| compound | space group | system | experiment | functional | remark | result |
|---|---|---|---|---|---|---|
| PdCo2P2O8 | P2_1/c | - | - | r2SCAN | - | net spin moment 0.6 μB/atom |
| ScAlN2 (scandium aluminum nitride) | P4/mmm | - | - | MS2 | - | theoretical VBM–CBM gap 1.1 eV |
| Zn3SeTe2 | P-3m1 | - | - | LDA | - | density of states N(E) averaged over approximately EF ± 0.2 eV 0.411 states/eV per atom |
| CaCoNiAs2 (calcium cobalt nickel arsenide) | I-4m2 | +2% biaxial strain in the (110) plane | - | LAK | - | density of states N(E) averaged over approximately EF ± 0.2 eV 0.356 states/eV per atom; spin polarization near the Fermi level -4.67 %; largest local spin magnetic moment μ_spin 1.484 μB |
| CoC2N2S2 | - | sheet | - | r2SCAN | - | net spin moment 0.4 μB/atom |
| MgZnO2 (magnesium zinc oxide) | Pm | +2% biaxial strain in the (010) plane | - | vdW-DF-cx | - | hole conductivity effective mass (directional harmonic mean) 0.890 mₑ |
| PbCdSSe | P3m1 | - | - | HSEsol | - | theoretical smallest direct gap 2.317 eV |
| tungsten disulfide | P6_3/mmc | - | band gap 1.3 eV (2H, indirect) | GW (G0W0 from PBE) | - | theoretical VBM–CBM gap 1.4 eV |
| W3GeSi5 | Fmm2 | +4.5% biaxial strain in the (001) plane | - | r²SCAN+D3(BJ)-ATM | doubtful: the average over energy may be far from the value at the Fermi level itself, and can even change the other way | density of states N(E) averaged over approximately EF ± 0.2 eV 0.090 states/eV per atom |
| wurtzite silicon carbide | - | - | SiC (3C (zinc blende), F-43m): highest zone-centre phonon 797.5 cm⁻¹ (292 K, FTIR reflectance) | AM05 | without LO-TO splitting | ω_max(Γ) 833 cm^-1 |
| OsRuAs4 (osmium ruthenium arsenide) | P2/m | +1.5% uniaxial strain along [001], other dimensions held | - | PBE | without LO-TO splitting | ω_max(Γ) 294 cm^-1 |
| Al4Se3S | P3m1 | +1.5% biaxial strain in the (0001) plane | - | PET-OMAD-S+D3(BJ) (machine-learned potential) | - | strain energy per atom 3.557 meV/atom; direction-averaged in-plane stress σip (positive for tension) 1.647 GPa |
| YAlN2 (yttrium aluminum nitride) | R-3m | - | - | LDA | - | theoretical VBM–CBM gap 0.5 eV |
| HfTi4Se10 (hafnium titanium selenide) | P-3m1 | -0.8% biaxial strain in the (0001) plane | - | PBE+D3(BJ) | - | V/N 21 Å^3/atom |
| LaRu2P2 | I4/mmm | - | - | revTPSS | - | density of states N(E) averaged over approximately EF ± 0.2 eV 0.470 states/eV per atom |
| black arsenic | - | - | a = 3.65, b = 11, c = 4.47 Å (diffraction, on the paper's own axes), density 5.577 g/cm³ (arsenolamprite (orthorhombic, black phosphorus type), calculated from X-ray cell, natural mineral) | PBE+D3(BJ) | - | unit cell dimension a 3.751 angstrom; b 10.82 angstrom; unit-cell parameter c 4.278 angstrom; density 5.734 g/cm^3; average nearest-neighbor distance 2.488 angstrom; shortest As–X distance (X in the first shell) 2.488 angstrom |
| Mn3CuAs2 (manganese copper arsenide) | P4mm | +3.6% uniaxial strain along [110] | - | LDA | - | net spin moment 1.2 μB/atom |
| NbWS4 (niobium tungsten sulfide) | Cm | on the lattice of NbWSe4 | - | LDA | - | theoretical VBM–CBM gap 0.0 eV |
| InAlN2 (indium aluminum nitride) | P3m1 | - | - | MACE-MPA-0 (machine-learned potential) | - | lowest optical phonon frequency at Γ (imaginary shown as negative) 139.9 cm^-1 |
| LaScGa2O6 (lanthanum scandium gallium oxide) | P4/mmm | - | - | PBE | - | lowest optical phonon frequency at Γ (imaginary shown as negative) -275.5 cm^-1; relative permittivity εr (electronic contribution, averaged over directions) 6.077; long-wavelength refractive index n∞ averaged over polarisation directions 2.465; Δn (ne − no) -0.043 |
| YLaSi2O7 | C2 | - | - | PBE | doubtful | hole conductivity effective mass (directional harmonic mean) 2.485 mₑ |
| NaSbBr4 | - | nanosheet | - | PW91 | doubtful | hole conductivity effective mass (directional harmonic mean) 2.064 mₑ |
| Ba2PbOsO6 (barium lead osmium oxide) | Fm-3m | at 3 GPa | - | r2SCAN | - | net spin moment 0.2 μB/atom |
| Co2FeAl | Fm-3m | - | saturation moment per atom 1.175 μB (polycrystal, 10 K, M-H loop) | LDA | - | net spin moment 1.2 μB/atom |
| ZrSiO4 | P2 | - | - | PBEsol | - | Zr-site bond length averaged over the 4 nearest neighbours 1.948 angstrom |
| GaAl3P3As | R3m | +2.4% uniaxial strain along [0001] | - | GFN1-xTB (tight binding) | - | V/N 22 Å^3/atom |
| MnFePtPd | Pmmm | - | - | TPSS | not the ground state | net spin moment 1.8 μB/atom |
| MnP-type palladium monogermanide | Pnma | - | - | PBEsol | - | formation enthalpy -0.5 eV per atom |
| BiPd | Cmc21 | -1.6% biaxial strain in the (100) plane | - | WC | - | density of states N(E) averaged over approximately EF ± 0.4 eV 0.439 states/eV per atom |
| Sc2GaAlO6 | P-6m2 | at 16 GPa | - | RPBE | - | conduction-band effective mass 0.63 mₑ |
| GeTiO4 | F-43m | -4.5% biaxial strain in the (001) plane | - | LDA | - | theoretical VBM–CBM gap 4.0 eV |
| Cs2LiInCl6 (cesium lithium indium chloride) | P4/mmm | -1.6% biaxial strain in the (001) plane | - | HSE06@PBE | - | theoretical VBM–CBM gap 2.2 eV |